| formula | space group | case | method | cell volume per atom [Å3/atom] | lab value |
|---|---|---|---|---|---|
| tetragonal SrCuSeF | P4/nmm, No. 129 | - | DFT-r2SCAN | 18.1 | volume = 18.25 Å³/atom (diffraction) |
| orthorhombic AgZn2BO4 | Pmn21, No. 31 | - | DFT-HSE06 | 10.6 | - |
| orthorhombic Zr5Si2Sb2 | Cmce, No. 64 | - | DFT-r2SCAN | 20.9 | - |
| orthorhombic La2Ti2O7 | Cmc21, No. 36 | - | r2SCAN+rVV10 | 12.5 | La2Ti2O7 (P21): volume = 12.65 Å³/atom (diffraction) |
| tetragonal LaIrAs | I41md, No. 109 | - | DFT-PBEsol | 21.6 | - |
| orthorhombic ZrFeP | Pnma, No. 62 | spin-unpolarized | r2SCAN+rVV10 | 13.7 | - |
| monoclinic In2Ti2O7 | C2/m, No. 12 | - | DFT-r2SCAN | 13.7 | - |
| BaPd3Zn2 | P6/mmm | - | DFT-r2SCAN | 19.0 | - |
| monoclinic BiSb24As7S48 | Cm, No. 8 | - | r2SCAN+D4 | 24.5 | - |
| tetragonal SrPb3S4 | P4/mmm, No. 123 | - | r2SCAN+rVV10 | 26.5 | - |
| trigonal Ba8CoNb6O24 | P-3m1, No. 164 | - | DFT-r2SCAN | 14.1 | - |
| cubic ScPt7 | Fm-3m, No. 225 | - | DFT-r2SCAN | 15.6 | - |
| CuIn3Al8Sb12 | P1 | - | r2SCAN+rVV10 | 30.0 | - |
| cubic ordered In0.875Al0.125Sb | F-43m, No. 216 | - | DFT-r2SCAN | 34.4 | - |
| Hf3Os3GeAs2 | P-62m | - | DFT-r2SCAN | 16.2 | - |
| rhombohedral ordered Hg0.2Cd0.8O | R-3m, No. 166 | - | DFT-r2SCAN | 14.2 | - |
| triclinic YCoW2O8 | P-1, No. 2 | - | r2SCAN+U | 11.7 | - |
| cubic Ba16Hf15SiO48 | Fm-3m, No. 225 | spin-unpolarized | DFT-HSE06 | 14.3 | - |
| W7Mo24Pt | Fm-3m | - | DFT-PBEsol | 15.4 | - |
| orthorhombic SrBi2Te4 | Pnma, No. 62 | - | DFT-r2SCAN | 36.3 | - |
| rhombohedral Lu6WO12 | R-3, No. 148 | - | DFT-r2SCAN | 12.8 | - |
| trigonal Al35MoN36 | P3m1, No. 156 | - | HSEsol | 10.3 | - |
| tetragonal TiCo4Be3 | P4/mmm, No. 123 | - | DFT-r2SCAN | 9.6 | - |
| monoclinic KIn5S7 | P21/m, No. 11 | - | DFT-r2SCAN | 23.6 | - |
| Li13Mg3 | Amm2 | - | r2SCAN+rVV10 | 20.6 | - |
| ilmenite-type AgBiO3 | - | - | DFT-r2SCAN | 14.7 | volume = 14.81 Å³/atom (diffraction) |
| monoclinic Pd5B | P21/c, No. 14 | - | DFT-PBEsol | 13.5 | - |
| tetragonal Ag6GeO4(SO4) | I41/amd, No. 141 | - | DFT-r2SCAN | 13.9 | volume = 14.42 Å³/atom (diffraction) |
| orthorhombic KCaI3 | Cmcm, No. 63 | - | DFT-r2SCAN | 40.7 | - |
| NdSc3Hf4O14 | R-3m | - | DFT-r2SCAN | 12.4 | - |
| trigonal Tl4V2O7 | P-3m1, No. 164 | - | DFT-HSE06 | 18.9 | volume = 18.17 Å³/atom (293 K, diffraction) |
| hexagonal CaNi3Al2 | P6/mmm, No. 191 | - | DFT-r2SCAN | 14.9 | - |